We ran vdW-DF-C09 on ordered Mg₀.₂Cd₀.₄Zn₀.₄Te₀.₁S₀.₉ (Cm) (pair in the close arrangement) (remark: doubtful: it includes the strain energy of another functional's geometry) and found that its defect–defect interaction energy (negative if attractive) is -0.872 eV. When a neutral vacancy on the S sublattice (next to 4 Pb and 2 Sn) in PbSnS₂ (P-1) (32-atom simulation cell, with respect to the elemental phases) is calculated with PBEsol, the formation energy E_f is 1.97 eV. We ran PET-OMAD-S (machine-learned potential) on the (10-10) facet of TaNb₂C₃ (P-3m1) (8.2 Å thick) and found that its E_surf is 3.46 J/m2. We ran LAK on ferroelectric NaNO₂ (remark: doubtful: it includes the strain energy of another functional's geometry) and found that its E_f is -0.99 eV per atom. When it is measured, the formation enthalpy is -358.65 kJ/mol (298 K). When the (110) facet of zinc-blende BP (F-43m) (11.3 Å thick) is calculated with PBEsol, the calculated electronic band gap is 0.16 eV. When bulk BP (F-43m) is measured, the band gap is 2.0 eV (298 K). We ran MEAM (force field) on the (001) facet of Fe (Fm-3m) (3.4 Å thick) and found that its E_surf is 2.33 J/m2. When Fe (phase not stated) is measured, the mean surface energy is 1.95 J/m² (solid-vapor surface). We ran HSEsol on a neutral vacancy on the O sublattice (site 2 of 3) in ordered Hf₀.₂₅Ti₀.₇₅O₂ (C222) (calculated in a cell of 36 atoms) and found that its calculated largest gap near E_F is 3.049 eV, its calculated highest occupied to lowest unoccupied eigenvalue gap is 0.634 eV, its total magnetic moment per cell is 0.007 Bohr magnetons and its largest local magnetic moment (spin contribution) is 0.002 Bohr magnetons. When the (11-20) facet of B₂NP (R3m) (7.3 Å thick) is calculated with PBE, the calculated smallest direct gap is 0.864 eV. When Hf2VSe6 (C2/m) is calculated with PBE+D3(BJ), the average layer spacing d_avg is 5.995 Å. We ran PET-MAD-S 1.6 (machine-learned potential) on PtIr₂Au₃ (P4mm) and found that its E_f is 0.09 eV per atom. When a sheet of 3R-MoS2 (R3m) (5 layers) is calculated with r2SCAN+rVV10, the calculated smallest direct gap is 1.574 eV. We ran PBEsol on a Lu substitutional on Ba in ordered Ba₀.₅Sr₀.₅Bi₃ (P4/mmm) (1 in every 4 substituted) and found that its a-axis length is 4.975 Å, its unit-cell parameter c is 10.14 Å, its mean dopant–neighbour distance over the 12 closest atoms is 3.430 Å and its per-atom volume change ΔV/V_0 is -1.349 %. We ran PBE on the (11-20) surface of TiNb2MoN4 (P-6m2) (4.4 Å film) and found that its average nearest-neighbor distance is 2.039 Å, its film thickness (nucleus to nucleus) is 2.764 Å and its min. internuclear distance is 1.931 Å. We ran PBE+D3(BJ) on an Al substitutional on Sn in HfSnS₄ (C2/m) (with 25% aluminum) (remark: doubtful) and found that its DOS within ~0.4 eV of E_F is 0.221 states/eV per atom. We ran LDA on the (001) surface of Hf2Cd (I4/mmm) (13.7 Å film) and found that its E_vac − E_F is 4.42 eV. When a Bi substitutional on Se in Sb₂SSeI₂ (Pmc2₁) (1 in every 4 substituted) is calculated with r2SCAN+D4, the calculated largest gap near E_F is 0.707 eV and the calculated highest occupied to lowest unoccupied eigenvalue gap is 0.000 eV. We ran AM05 on InP and found that its volume is 25.9 Å3/atom. Experiment gives it a volume of 25.27 Å³/atom (diffraction). We ran PET-MAD-S 1.6 (machine-learned potential) on the (10-10) facet of Sc₂AlN₃ (P-3m1) (8.1 Å thick) and found that its E_surf is 3.47 J/m2. We ran PBEsol on the (110) facet of B2 NiMn (Pm-3m) (8.1 Å thick) and found that its average nearest-neighbor distance is 2.430 Å, its film thickness (nucleus to nucleus) is 6.212 Å and its min. internuclear distance is 2.372 Å. We ran SCAN on a sheet of MgAl2H8 (P-3m1) (1 layer) and found that its CBM depth below vacuum is 2.83 eV. We ran PBEsol on the (010) facet of ordered Ga₀.₈Al₀.₂As₀.₈Sb₀.₂ (Cm) (6.1 Å thick) and found that its average nearest-neighbor distance is 2.464 Å, its film thickness (nucleus to nucleus) is 4.843 Å and its min. internuclear distance is 2.429 Å. When ordered Al₀.₇₅Ga₀.₂₅Te₀.₇₅Se₀.₂₅ (Immm) is calculated with optB86b-vdW, the DOS within ~0.4 eV of E_F is 0.374 states/eV per atom. We ran revPBE+D3 on a N substitutional on O in SnO (Pmn2₁) (1 in every 16 substituted) (remark: doubtful) and found that its total magnetic moment per cell is 0.232 Bohr magnetons and its largest local magnetic moment (spin contribution) is 0.055 Bohr magnetons. We ran PBE on the (11-20) facet of ordered Ga₀.₅Al₀.₅As (P3m1) (6.1 Å thick) and found that its average nearest-neighbor distance is 2.465 Å, its film thickness (nucleus to nucleus) is 4.513 Å and its min. internuclear distance is 2.430 Å. We ran PBEsol+U on Hf2TiSnO8 (P2) (remark: doubtful) and found that its m_e* is 1.28 m₀. When the (11-20) facet of ordered InP₀.₅As₀.₅ (R3m) (4.3 Å thick) is calculated with HSE06, the ionization potential is 5.67 eV. We ran HSE06 on Al5PAs4 (I-4m2) and found that its calculated smallest direct gap is 2.284 eV. When a neutral Cu interstitial in TaSi3C2Ge2 (Pm) (32-atom cell) is calculated with PBEsol, the DOS within ~0.4 eV of E_F is 0.234 states/eV per atom. When the (11-20) surface of Ge3Sn (P3m1) (8.3 Å film, hydrogen-capped) is calculated with r2SCAN+SOC, the CBM depth below vacuum is 3.38 eV. When a N substitutional on O (site 3 of 3) in Pb₂ZrGeO₆ (I4mm) (with 16.7% nitrogen) is calculated with mBJ, the calculated largest gap near E_F is 1.875 eV and the calculated highest occupied to lowest unoccupied eigenvalue gap is 0.000 eV. When the (11-20) facet of B₂AsSb (R3m) (7.1 Å thick) is calculated with PET-OMAD-S (machine-learned potential), the E_surf is 1.29 J/m2. We ran r²SCAN on the (110) facet of ZrSiO₄ (I4₁/amd) (4.7 Å thick) and found that its CBM depth below vacuum is 3.73 eV.